DFT results

- WMoO6 in P4mm: DFT (LDA) volume per atom 13.6 A^3/atom
- In₂N₅Sc₃ in R3̄m, +1.2% biaxial strain in the (0001) plane: DFT-PBEsol calculated VBM–CBM gap 1.21 eV
- NiSnTm in Pnma: DFT-PBE volume per atom 19.8 A^3/atom
- CoFeNiPt in Pmmm, +1.6% biaxial strain in the (010) plane, other dimensions held: revTPSS net magnetization 1.43 Bohr magnetons per atom [lab value: unstrained Fe0.25Co0.25Ni0.25Pt0.25 (alloy, Fm-3m): saturation moment per atom 1.456 μB (50 K, isothermal magnetization curve)]
- Ge₂SiSn in P4̄m2, +1.2% uniaxial strain along [001]: DFT-PBEsol (remark: without LO-TO splitting) maximum zone-center phonon frequency (no LO-TO splitting) 352 cm⁻¹
- AlN₅Sc₂Y₂ in R3̄m: LAK (remark: doubtful: it includes the strain energy of another functional's geometry) ΔHf -1.71 eV/atom
- In₂LaSn in P4/mmm, +1% biaxial strain in the (110) plane: TPSS (remark: doubtful: the k-mesh, or the interpolation on it, may be too coarse) density of states N(E) averaged over approximately EF ± 0.2 eV 0.620 states/eV per atom, average band velocity magnitude at EF 4.898 10⁵ m/s
- siderite (iron(II) carbonate), +2% biaxial strain in the (11-20) plane, other dimensions held: DFT-r2SCAN density of states N(E) averaged over approximately EF ± 0.2 eV 0.844 states/eV per atom, spin polarization around the Fermi energy -100 %, largest single-site spin moment (m_max) 3.681 μB [lab value: unstrained FeCO3 (calcite type, R-3c): ordered moment 5 μB (for Fe, neutron diffraction)]
- Co₂Pd₄Si₃ in Amm2, spins ferromagnetic: DFT-PBE calculated VBM–CBM gap 0.00 eV
- Ge2ZrTiO6 in Fm-3m: PBEsol+U calculated minimum direct band gap 1.682 eV
- tetrabromostannane in P2₁/c, at 6 GPa: r2SCAN+D3(BJ) maximum first-shell bond length around bromine 2.437 Å, ΔV/V0 -25.01 %
- MgSnO3 in R32, at 5 GPa: PBE+D3(BJ) calculated VBM–CBM gap 2.22 eV [lab value: MgSnO3 (phase not stated): optical gap 3.38 eV (film, direct allowed, spray-deposited from 1:1 Mg:Sn solution, annealed at 500 C, Tauc plot)]
- Hf3GeO8 in Pmmm: DFT-r2SCAN volume per atom 11.7 A^3/atom
- MoS₄Zr, 2D sheet, +1% biaxial strain in its plane: PET-OMat-S (machine-learned potential) E_strain 2.628 meV/atom, mean in-plane 2D stress (positive = tensile) 1.250 N/m
- calcium metal in P6₃/mmc: RPBE calculated VBM–CBM gap 0.00 eV [lab value: Ca (phase not stated): band gap 0 eV (metallic, no gap)]
- Hf₂S₂SeTe, 2D sheet, +1.2% biaxial strain in its plane: DFT-PBE E_vac − E_VBM 4.90 eV
- Al₂GaP₃ in C222, -3% biaxial strain in the (010) plane, other dimensions held: DFT (LDA) (remark: doubtful) CBM effective mass 0.33 m0
- Al₃Ga₅N₈ in Cm, +2% uniaxial strain along [001], other dimensions held: DFT-PBEsol calculated minimum direct band gap 2.443 eV
- MnO₆Pb₂Ti in P4/mmm, +2% biaxial strain in the (001) plane: PBE+U density of states N(E) averaged over approximately EF ± 0.2 eV 0.289 states/eV per atom, spin polarization around the Fermi energy 53.86 %, largest single-site spin moment (m_max) 3.407 μB
- Cd₃Mg₂SeTe₄ in R3m: DFT-PBE ρ_calc 4.747 g/cm^3, avg. NN distance rNN 2.772 Å, a-axis length 4.594 Å, length of lattice vector c 56.00 Å, mean bond length between the Cd site and its 4 nearest neighbours 2.828 Å
- Ge4S3Se5 in C2: DFT-PBE volume per atom 28.1 A^3/atom
- manganese(II) selenate in Cmcm: rev-vdW-DF2 largest single-site spin moment (m_max) 4.420 μB, energy relative to the Pnma phase -0.80 meV/atom [lab value: ordered moment 4.76 μB (α, NiSO4 type, for Mn, 5 K, neutron diffraction)]
- MoCoSi4 in R-3m: DFT-PBEsol volume per atom 14.0 A^3/atom
- AlGa₃In₂N₆ in Pm, +0.75% biaxial strain in the (001) plane: GFN1-xTB (tight binding) volume per atom 14.4 A^3/atom